{"compound": "ordered In₀.₂₅Ga₀.₂₅Al₀.₅P", "space_group": "Pm, No. 6", "system": "applied [001]–[100] shear of +6.75%", "method": "GFN1-xTB (tight binding)", "strain energy Es [meV/atom]": 8.948, "shearing stress [GPa]": 1.853}
{"compound": "ordered CdS₀.₅Se₀.₅", "space_group": "R-3m, No. 166", "method": "optB88-vdW", "remark": "doubtful", "density of electronic states g(E) within roughly 0.2 eV on either side of the Fermi level [states/eV per atom]": 0.104}
{"compound": "ordered Ge₀.₂₅Si₀.₇₅O₂", "space_group": "Cmmm, No. 65", "system": "(001) biaxial strain, ε = +1.6%", "method": "GW (G₀W₀@PBE)", "calculated band gap [eV]": 6.4}
{"compound": "rock-salt magnesium sulfide", "space_group": "Fm-3m, No. 225", "method": "PBEsol", "volume per atom [Å³/atom]": 17, "lab value": "volume = 17.61 Å³/atom (diffraction)"}
{"compound": "ZrSi₅N₈", "space_group": "I-4, No. 82", "system": "ε_[100] = +0.8%, uniaxial", "method": "GFN1-xTB (tight binding)", "strain energy Es [meV/atom]": 0.218, "tension-positive uniaxial stress [GPa]": 0.791}
{"compound": "NbGe2", "space_group": "I4/mmm", "method": "PBEsol", "density of electronic states g(E) within roughly 0.2 eV on either side of the Fermi level [states/eV per atom]": 0.308, "Fermi-surface average of vF [10⁵ m/s]": 6.925, "Voigt–Reuss–Hill shear modulus [GPa]": 124.8, "polycrystalline Young's modulus (Hill) [GPa]": 295.6, "elastic tensor component C11 [GPa]": 249.8, "elastic tensor component C12 [GPa]": 126.0}
{"compound": "NaLi2Te3", "space_group": "P-62m", "method": "PBEsol", "density of electronic states g(E) within roughly 0.4 eV on either side of the Fermi level [states/eV per atom]": 0.338}
{"compound": "Zr₂MoN₃", "space_group": "P-3m1, No. 164", "system": "(0001) biaxial strain, ε = -1%", "method": "PBEsol", "lattice parameter a [angstrom]": 3.149, "lattice constant c [angstrom]": 7.698, "mass density [g/cm3]": 8.049, "average nearest-neighbor distance [angstrom]": 2.213, "distance from molybdenum to the closest atom in its first coordination shell [angstrom]": 2.182, "longest Mo–X distance (X = first-shell neighbor) [angstrom]": 2.182}